Crystal, Symmetry, Case, Theory, Remark, Result, measured
rhombohedral GdGe14NaO48Ti16, "R3, rhombohedral", -, r²SCAN+U+rVV10, -, shear modulus 29 GPa; Young's modulus E 74 GPa, -
MgPd2Sb, I4/mmm, -, r²SCAN, -, V/N 17.1 Å³/atom, -
tetragonal AcBi2Cu, "I4/mmm, tetragonal", (105) slab, r²SCAN+rVV10, -, work function Φ 3.92 eV, -
tetragonal AgAl2LiS4, "I-4, tetragonal", -, r²SCAN, -, magnetization M 0.00 μ_B/atom, -
rhombohedral N4ScTi2Zr, "R-3m, rhombohedral", -, r²SCAN, -, calculated VBM–CBM gap 0.00 eV, -
trigonal Bi2K3Li5, "P-3m1, trigonal", -, GGA-PBEsol, -, shear modulus 5 GPa; Young's modulus E 14 GPa, -
tetragonal Ge3Tc5, "I4/mcm, tetragonal", -, r²SCAN, -, magnetization M 0.00 μ_B/atom, -
La8Ga15SbO36, Cm, -, r²SCANh, -, formation energy from the elements -2.56 eV atom⁻¹, -
B-gadolinium oxide, -, -, r²SCAN+rVV10, -, calculated VBM–CBM gap 4.05 eV, "optical gap 5.1 eV (roughly, at an unstated temperature, by electron energy-loss spectroscopy, on a thinned polycrystal)"
monoclinic Br4Li2Sr, "C2/m, monoclinic", -, r²SCAN, -, ρ 3.22 g cm⁻³; decomposition energy ΔEd (compound minus competing phases) 30 meV atom⁻¹; atomization energy per atom 3.47 eV atom⁻¹, -
Mo3C2, Cmcm, -, r²SCAN, -, formation energy from the elements -0.03 eV atom⁻¹, "Mo3C2 (phase not stated): formation enthalpy -64 kJ/mol, or -0.133 eV/atom"
monoclinic CuGa3Ge6Lu6Ni2Y6, "Pm, monoclinic", -, r²SCAN, the magnetic order is undecided, maximum on-site magnetic moment 0.08 μB; Js 0.02 T; modulus of the electron spin polarization P(EF) 7 %, -
orthorhombic magnesium tin nitride, -, -, HSE, -, calculated VBM–CBM gap 2.27 eV, "MgSnN2 (alloy, Fm-3m): band gap 2.3 eV"
rhombohedral Ho3InO14Pb4, "R-3m, rhombohedral", -, r²SCAN, 4f moments left out, magnetization M 0.00 μ_B/atom, -
orthorhombic AcLaO2Te, "Cmcm, orthorhombic", -, HSE, -, V/N 28.2 Å³/atom, -
tetragonal Al2BiIrPd3, "P4/nmm, tetragonal", -, GGA-PBEsol, -, bulk modulus B0 155 GPa, -
rhombohedral B6LuTa2, "R-3m, rhombohedral", -, r²SCAN, -, magnetization M 0.00 μ_B/atom, -
Si7O4N2, P21, -, HSE, -, calculated minimum direct band gap 3.19 eV, -
cubic As3TeZr3, "I-43m, cubic", -, r²SCAN, -, magnetization M 0.00 μ_B/atom, -
hexagonal C2GaMn3, "P63/mmc, hexagonal", -, r²SCAN, -, formation energy from the elements -0.09 eV atom⁻¹, -
hexagonal S3Sr2Y, "P63/mmc, hexagonal", -, r²SCAN+rVV10, -, magnetization M 0.00 μ_B/atom, -
orthorhombic Hg5Pd4Sb, "Cmmm, orthorhombic", -, r²SCAN, -, shear modulus 8 GPa; Young's modulus E 23 GPa, -
MgSO4, I41/amd, -, r²SCAN, -, ρ 3.27 g cm⁻³; decomposition energy ΔEd (compound minus competing phases) 73 meV atom⁻¹; atomization energy per atom 4.72 eV atom⁻¹, MgSO4 (orthorhombic): density 2.93 g/cm³ (observed density); MgSO4 (phase not stated): cohesive energy 2708.1 kJ/mol (enthalpy of atomisation at 298 K)
K2TiCl4, C2/c, "neutral Ti vacancy, Ti-rich", r²SCAN+U, -, energy of formation 1.03 eV, -